Calculated properties

1. K3Cl2Br in I4/mmm: PET-OMAD-S (machine-learned potential) volume per atom 32.1 Å³/atom
2. ZrWAlC in P-3m1, P3m1 order with 17% unlike pairs: SevenNet-l3i5 (machine-learned potential) volume per atom 15.5 Å³/atom
3. Ti3WSi8 in Amm2: r2SCAN volume per atom 14.1 Å³/atom
4. InGa3As4 in P3m1: PBE volume per atom 25.2 Å³/atom
5. CoPtNi2 in Cmmm: PBEsol volume per atom 11.8 Å³/atom
6. In4S3Se3 in R32, -3.6% biaxial strain in the (10-10) plane: PET-MAD-S 1.6 (machine-learned potential) volume per atom 23.2 Å³/atom
7. GeSSe in P1: LDA volume per atom 23.6 Å³/atom
8. KBaZrNbO6 in F-43m, +1.6% biaxial strain in the (001) plane: SevenNet-0 (machine-learned potential) volume per atom 14.8 Å³/atom
9. HgCdSTe in R3m, +1.5% biaxial strain in the (10-10) plane: Stillinger-Weber (force field) volume per atom 29.4 Å³/atom
10. Ta5TiC3Si3 in Cm: PET-OMAD-S (machine-learned potential) volume per atom 13.6 Å³/atom
11. Au2PdInSn4 in P2/m: PBEsol volume per atom 23.2 Å³/atom
12. Mn2PdZn in P4/mmm, -0.5% biaxial strain in the (001) plane: PBE volume per atom 14.6 Å³/atom
13. Ta5Ge3 in I4/mcm, +1.2% biaxial strain in the (001) plane: PET-MAD-S 1.6 (machine-learned potential) volume per atom 16.8 Å³/atom
14. Mg2Hg2SeTe3 in Fmm2: r2SCAN volume per atom 32.8 Å³/atom
15. delafossite LaCuO2: MACE-MPA-0 (machine-learned potential) volume per atom 18.4 Å³/atom [experiment: volume 18.10 Å³/atom (diffraction)]
16. ZrCuSi2 in P4/nmm: PBE volume per atom 15.6 Å³/atom